Computed values

crystal & symmetry & system & functional & volume [Å³/atom] & experiment \\
\hline
Cd2Cs2SSe2 & C2/m, No. 12 & biaxially strained by -2% in the (100) plane & r2SCAN & 33.2 & - \\
B1 tantalum monocarbide & - & - & MS2 & 11.0 & volume 11.04 Å³/atom (diffraction) \\
KAcSeTe & R3m & - & optB88-vdW & 37.5 & - \\
BaSeI & Immm, No. 71 & - & SevenNet-0 (machine-learned potential) & 42.2 & - \\
Zn3HgSn8 & Pm-3m & - & LDA & 24.6 & - \\
AgAlSiSe4 & I-4 & - & optB86b-vdW & 25.1 & - \\
MgKRbO2 & I4mm, No. 107 & - & LDA & 20.6 & - \\
Al2Cu2S3O & Pm, No. 6 & - & PBEsol & 14.9 & - \\
NiCo2Ge2 & R3m, No. 160 & uniaxial strain ∥ [11-20]: -1.6% & SevenNet-l3i5 (machine-learned potential) & 12.1 & - \\
ZrTeS4 & C2/m, No. 12 & - & r²SCAN+D3(BJ) & 23.7 & - \\
Rh2CaGe2 & I4/mmm, No. 139 & - & LDA & 17.1 & - \\
CaC2N2Se2 & C2/c, No. 15 & uniaxial strain ∥ [010]: +1.2% & PET-OMat-S (machine-learned potential) & 19.6 & - \\
beta-NaFeO2-type zinc germanium nitride & - & biaxially strained by +1.5% in the (001) plane & MACE-MPA-0 (machine-learned potential) & 12.1 & unstrained ZnGeN2 (Pna21): volume 11.40 Å³/atom (diffraction) \\
V4ReMo3 & Fmmm & - & HSE06 & 14.1 & - \\
tetragonal platinum monosulfide & - & - & PET-OMAD-S (machine-learned potential) & 18.3 & volume 18.36 Å³/atom (diffraction) \\
In5NP2As2 & R3m, No. 160 & - & GAM & 26.1 & - \\
SnSi6C & Pm, No. 6 & - & PBEsol & 18.3 & - \\
PtSr2H4 & I4/mmm, No. 139 & biaxially strained by -2% in the (001) plane & SevenNet-l3i5 (machine-learned potential) & 14.5 & - \\
Zr2TiS2Se4 & C2/m, No. 12 & - & r²SCAN+D3(BJ) & 23.4 & - \\
Ge4SSeTe2 & R3m & -1% biaxial strain in the (0001) plane & r2SCAN & 25.0 & - \\
Li2RbSb & Fm-3m, No. 225 & - & HSE06 & 25.2 & - \\
SnGaKS4 & I-4, No. 82 & biaxially strained by +0.75% in the (001) plane & TM & 27.0 & - \\
Zn4Hg2S5Se & R3m, No. 160 & biaxially strained by +1% in the (0001) plane & PBEsol & 21.9 & - \\
ordered In0.6Al0.4P0.4As0.6 & R3m, No. 160 & biaxially strained by +1% in the (0001) plane & HSE06 & 25.5 & - \\